DFT results

PET-OMAD-S (machine-learned potential) gives monoclinic In₃GaP₂As₂ in #6 a volume per atom of 25.3 Å^3/atom.
DFT (PBEsol) predicts that orthorhombic Cs₂SnGeBrCl₅ in #47 has a volume per atom of 31.6 Å^3/atom.
PET-OMat-S (machine-learned potential) gives tetragonal titanium niobium nitride TiNbN₂ in #123 a volume per atom of 10.4 Å^3/atom.
DFT-LDA gives hexagonal zirconium cobalt germanide ZrCo₆Ge₆ in #191 a volume per atom of 12.4 Å^3/atom. As measured, ZrCo6Ge6 (P6/mmm) has a volume of 13.32 Å³/atom (diffraction).
DFT (PBEsol) predicts that monoclinic magnesium cadmium zinc oxide MgCdZn₂O₄ in #8 has a volume per atom of 12.9 Å^3/atom.
PET-OMAD-S (machine-learned potential) predicts that FeB-type YNi in Pnma has a volume per atom of 19.4 Å^3/atom. Experiment gives it a volume of 20.34 Å³/atom (diffraction).
GFN1-xTB (tight binding) gives cubic Si₄Ge₃C in #215 a volume per atom of 19.5 Å^3/atom.
DFT (PBE) gives tetragonal HfZrGe₂O₈ in #89 a volume per atom of 10.5 Å^3/atom.
SevenNet-0 (machine-learned potential) gives orthorhombic CaPbTi₂O₅S in #38 a volume per atom of 15.2 Å^3/atom.
PET-OMat-S (machine-learned potential) predicts that triclinic Si₃C₂Sn in #1 has a volume per atom of 15.3 Å^3/atom.
DFT (PBEsol) predicts that AuPd3In in Cm has a volume per atom of 16.2 Å^3/atom.
DFT-LDA predicts that rhombohedral sodium tantalum niobium oxide Na₂TaNbO₆ in #146 has a volume per atom of 11.5 Å^3/atom.